[SevenNet-l3i5 (machine-learned potential)] Na3Ag2F5 in R-3m: bulk elastic modulus = 49 GPa
[MACE-MPA-0 (machine-learned potential)] PbNaO2 in P4/mmm: bulk elastic modulus = 79 GPa
[rev-vdW-DF2] B2 RuGa: bulk elastic modulus = 206 GPa
[DFT-PBEsol] PbZn2N2 in P-3m1: bulk elastic modulus = 122 GPa
[DFT-PBEsol] WSe3 in Pm-3m: bulk elastic modulus = 85 GPa
[PET-MAD-S 1.6 (machine-learned potential)] ordered ZnS0.2Te0.8 in R3m: bulk elastic modulus = 51 GPa
[PET-MAD-S 1.6 (machine-learned potential)] TaTiCN in P4/mmm: bulk elastic modulus = 274 GPa
[PBE+D3(BJ)] HfPtSe4 in P2/m: bulk elastic modulus = 39 GPa
[MACE-MPA-0 (machine-learned potential)] ordered Sn0.25Ge1.75Pb in Cm: bulk elastic modulus = 37 GPa
[MACE-MPA-0 (machine-learned potential)] Ni7Ru in Fm-3m: bulk elastic modulus = 217 GPa
[PET-OMat-S (machine-learned potential)] Cr3P in I-42m: bulk elastic modulus = 221 GPa
[MACE-MPA-0 (machine-learned potential)] Ca6AuSiN2 in Fm-3m, lattice parameters set to Ca6SiGeN2 values: bulk elastic modulus = 42 GPa
[RPBE] Co in Fm-3m: bulk elastic modulus = 187 GPa [measured: bulk modulus = 182 GPa (300 K)]
[MACE-MPA-0 (machine-learned potential)] ordered Sn0.2Si0.8C in R3m: bulk elastic modulus = 190 GPa
[DFT-PBEsol] Sc3Al2BN6 in C2/m: bulk elastic modulus = 171 GPa
[SevenNet-l3i5 (machine-learned potential)] ordered Ta0.4Nb0.6P in C2/m: bulk elastic modulus = 145 GPa
[DFT-PBEsol] Cu3Au-type ScPt3: bulk elastic modulus = 229 GPa
[DFT-PBEsol] Ba2PdWO6 in Fm-3m: bulk elastic modulus = 150 GPa
[DFT-PBEsol] fcc lanthanum: bulk elastic modulus = 28 GPa [measured: bulk modulus = 24.8 GPa (fcc)]
[r2SCAN+D3(BJ)-ATM] cassiterite (tin dioxide): bulk elastic modulus = 211 GPa [measured: bulk modulus = 203 GPa (polycrystal, 293 K, adiabatic)]
[DFT (LDA)] cubic germanium telluride in Fm-3m: bulk elastic modulus = 60 GPa [measured: GeTe (R3m): bulk modulus = 35 GPa (synchrotron powder XRD in a diamond anvil cell)]
[PET-OMAD-S (machine-learned potential)] ordered Sc0.6In0.4N in R-3m: bulk elastic modulus = 190 GPa
[PET-OMat-S (machine-learned potential)] ordered Sn0.1Si0.4Ge0.5 in R3m: bulk elastic modulus = 64 GPa
[DFT-PBE] CaSnTi2O6 in P4/mmm: bulk elastic modulus = 174 GPa